Heusler ScCu2In (space group Fm-3m) | GGA-PBEsol | ρ_calc: 7.615 g/cc | average nearest-neighbor distance ⟨dNN⟩: 2.729 Å | unit-cell parameter a: 6.301 Å | average Sc-site bond length (8 nearest neighbors): 2.729 Å; vs lab value: a = 6.362 Å (diffraction)
Ti (space group Fm-3m), at 8 GPa | GGA-PBEsol | electron-phonon resistivity at 300 K: 31.8 uOhm cm; vs lab value: Ti (P63/mmc) at ambient pressure: resistivity = 41.7 μΩ cm (298 K, conductivity)
B3 In1 N4 (space group P-43m), +1.5% biaxial strain in the (001) plane, other dimensions held | GGA-PBEsol | harmonic mean of the directional hole effective masses: 1.006 mₑ | strain-induced change in total energy: 6.588 meV atom⁻¹ | ⟨σ∥⟩ (tension positive): 9.094 GPa
hcp Zn, at 5 GPa | GGA-PBEsol | DOS within ~0.2 eV of EF: 0.171 states/eV per atom | mean Fermi speed: 14.97 10⁵ m/s | free-carrier plasma energy averaged over all directions: 9.386 eV | Drude ħω_p (ab-plane component): 8.565 eV | bare c-axis plasma frequency ωp,c: 10.84 eV | orientationally averaged ρλ figure of merit: 8.987 10⁻¹⁶ Ω m²; vs lab value: Zn (P63/mmc) at ambient pressure: plasma energy = 10 eV